Calculated properties

Task: estimate the DFT (PBEsol) result for Zr substituting for In in zinc-blende InAs in F-43m (1 in 27) (remark: doubtful).
Answer: substitution energy E_sub 0.08 eV

Task: estimate the DFT (PBEsol) result for magnesium vanadium oxide (Mg4VO5) in I4/m (remark: not the ground state).
Answer: bulk modulus B_0 166 GPa

Q: What does r2SCAN meta-GGA give for Co substituting for Pd in PdTe2 in P-3m1 (1 in 9)?
A: The density of states within about 0.4 eV of the Fermi energy is 0.445 states/eV per atom.

Task: estimate the MS1 result for S2Sc3Se2 in P-1.
Answer: density of states within about 0.4 eV of the Fermi energy 0.290 states/eV per atom

Task: estimate the HSE12 result for a neutral Zn vacancy defect (v_Zn) in palladium zinc phosphide (Pd8Zn2P) in P4/mmm (supercell of 44 atoms).
Answer: density of states within about 0.4 eV of the Fermi energy 0.352 states/eV per atom

Q: What does LAK give for a neutral Al-on-As antisite in Al4P2AsSb in I-4 (40-atom cell, from the pure elements) (remark: doubtful: it includes the strain energy of another functional's geometry)?
A: The defect formation enthalpy ΔH_f is 3.84 eV.

Q: What does r2SCAN+SOC give for a Sb dopant on a W site (Sb_W) in WAl5 intermetallic in P6322 (on 1 of 8 sublattice sites)?
A: The density of states within about 0.4 eV of the Fermi energy is 0.304 states/eV per atom.

As measured, undoped SrY2O4 (Pnma) has a band gap of 6.1 eV (vacuum-ultraviolet reflectance).
Task: estimate the r2SCANh result for a Na dopant on a Sr site (Na_Sr) in strontium yttrium oxide (SrY2O4) in Cmcm (with 16.7% sodium).
Answer: calculated max. energy gap near E_F 4.088 eV, total magnetization of the cell 1 μB and highest spin moment of any atom 0.135 μB

Task: estimate the r2SCAN meta-GGA result for a neutral Ru vacancy (next to 6 Ru, 1 Sb and 7 Ti) in Ti5Ru6Sb in Immm (24-atom cell, from the pure elements).
Answer: defect formation enthalpy ΔH_f 1.92 eV

Q: What does PBEsol+D3(BJ) give for a neutral Ge-on-Ag antisite in AgCuHgGeTe4 in I-4 (32-atom cell, from the pure elements) (remark: doubtful: it includes the strain energy of another functional's geometry)?
A: The defect formation enthalpy ΔH_f is 0.45 eV.

Q: What does r2SCAN meta-GGA give for neutral Fe on the Pd site (Fe_Pd) in Fe2Pd intermetallic in Fd-3m (supercell of 24 atoms)?
A: The density of states within about 0.4 eV of the Fermi energy is 0.603 states/eV per atom, the degree of spin polarisation around E_F is -55.21 %, the total magnetization of the cell is 49.89 μB and the highest spin moment of any atom is 3.122 μB.

Q: What does vdW-DF-C09 give for CdSSeTeZn2 in Cm?
A: The E_form is -0.54 eV/atom.